Simulation summary

Compound & Symmetry & Case & Functional & Remark & Result & measured \\
\hline
Sr2ZrTiO6 & Fm-3m & on the lattice of Ba2ZrTiO6 & GW (G0W0@PBE) & - & calculated energy band gap 3.70 eV & - \\
TiTaMoAl & F-43m & - & DFT-PBE & - & E$_{form}$ -0.22 eV atom⁻¹ & - \\
orthorhombic RuW$_{2}$NbO$_{8}$ & Cmmm & - & DFT (LDA) & - & calculated energy band gap 0.00 eV & - \\
rhombohedral magnesium metasilicate (MgSiO$_{3}$) & R3c & - & rigid-ion Morse (force field) & - & C44 77.30 GPa; VRH Poisson's ratio 0.305; longitudinal sound velocity v$_{l}$ (polycrystalline) 9.421 km s⁻¹; transverse sound velocity v$_{t}$ of the polycrystalline aggregate 4.990 km s⁻¹; elastic-constant Debye temperature T$_{D}$ 801.4 K & MgSiO3 (Pbca): Poisson's ratio 0.215 (295 K, Voigt-Reuss-Hill average of measured elastic constants); MgSiO3 (enstatite, Pbca): Debye temperature 719 K; MgSiO3 (perovskite, Pnma): longitudinal speed of sound 10.88 km/s (298 K), transverse speed of sound 6.49 km/s (298 K, ultrasonic) \\
monoclinic Ni$_{4}$NdCsAs$_{4}$ & C2/m & - & DFT-PBEsol & - & density of states within about 0.2 eV of the Fermi energy 2.049 states/eV per atom; electron spin polarization in an energy window around E$_{F}$ 68.08 %; largest atomic spin magnetic moment 3.191 μB & - \\
cubic AlCuRu & F-43m & (111)-plane biaxial strain: +1.5% & PET-MAD-S 1.6 (machine-learned potential) & without LO-TO splitting & ω$_{max}$(Γ) 287 cm^-1 & - \\
wurtzite Si$_{0.5}$Ge$_{0.5}$ & P6$_{3}$mc & - & PET-MAD-S 1.6 (machine-learned potential) & - & G$_{VRH}$ 49.00 GPa; Young's modulus E in the Hill approximation 122.1 GPa; structural energy difference relative to the P3m1 form 10.81 meV per atom & - \\
trigonal VNb$_{4}$ZrN$_{6}$ & P3m1 & at the lattice parameters of RuNb$_{4}$VN$_{6}$ & DFT-r2SCAN & - & density of states within about 0.4 eV of the Fermi energy 0.518 states/eV per atom & - \\
cubic ZnCo$_{2}$As & Fm-3m & - & MACE-MPA-0 (machine-learned potential) & - & frequency of the lowest Γ-point optical mode (negative values denote imaginary frequencies) 150.2 cm^-1 & - \\
NbFeSb & F-43m & - & SevenNet-l3i5 (machine-learned potential) & - & E$_{form}$ -0.34 eV atom⁻¹ & - \\
rhombohedral SnHfMg$_{2}$O$_{6}$ & R3 & - & HSE06+D3(BJ) & - & calculated energy band gap 5.36 eV & - \\
tetragonal MgSrH$_{4}$ & P4/mmm & - & PBE+rVV10L & - & density of states within about 0.2 eV of the Fermi energy 0.055 states/eV per atom & - \\